DFT results

vdW-DF2 predicts that BaRhCoSnSi [Imm2, No. 44] has a V/N of 24.2 Å³/atom. r2SCAN meta-GGA gives B4NP2As [P3m1] (at 5 GPa) a V/N of 10.5 Å³/atom. r2SCAN+rVV10 gives Sn₂Ge₃Se₅ [R-3m, No. 166] a V/N of 23.8 Å³/atom. PBEsol+D3(BJ) gives montroydite (mercury oxide) [Pnma, No. 62] (remark: doubtful: it relaxed to a cell whose proportions differ from the given one's by over 8%) a V/N of 14.3 Å³/atom. Experimentally, HgO (Pnma) has a volume of 16.07 Å³/atom (diffraction). r2SCAN meta-GGA predicts that Ca₃PdGa₃Ge₂ [P-62m, No. 189] (ε_biax = +3% in the (0001) plane) has a V/N of 21.2 Å³/atom. vdW-DF3-opt1 gives selenium (Se) [Pm-3m, No. 221] a V/N of 21.8 Å³/atom. In the lab, Se (P21/c) shows a volume of 30.28 Å³/atom (diffraction). MS-PBEl predicts that ScNbMnFe [P4₂/mmc, No. 131] (ε_biax = +1.5% in the (001) plane) (remark: doubtful: the cell isn't fully relaxed) has a V/N of 14.8 Å³/atom. PET-OMat-S (machine-learned potential) gives Ti₂NiZn₅ [I4/mmm, No. 139] (ε_biax = -0.5% in the (110) plane) a V/N of 14.3 Å³/atom.